Simulation summary

Q: What does LDA give for orthorhombic BSb in Fmm2?
A: The volume per atom is 22.1 A^3/atom.

Q: What does LDA give for monoclinic YSc2AlN4 in P2/m?
A: The K0 is 213 GPa.

Task: estimate the PBE result for trigonal Pb3Si in P3m1.
Answer: density 7.303 g/cm³, mean distance to the closest neighbouring atom 2.803 Å, cell length a 4.599 Å, lattice parameter c 8.067 Å and mean bond length between the Pb site and its 4 nearest neighbours 2.943 Å

Task: estimate the PBEsol result for rhombohedral AlCu in R-3m.
Answer: volume per atom 13.4 A^3/atom
Experimentally, AlCu (C2/m) has a volume of 14.03 Å³/atom (diffraction).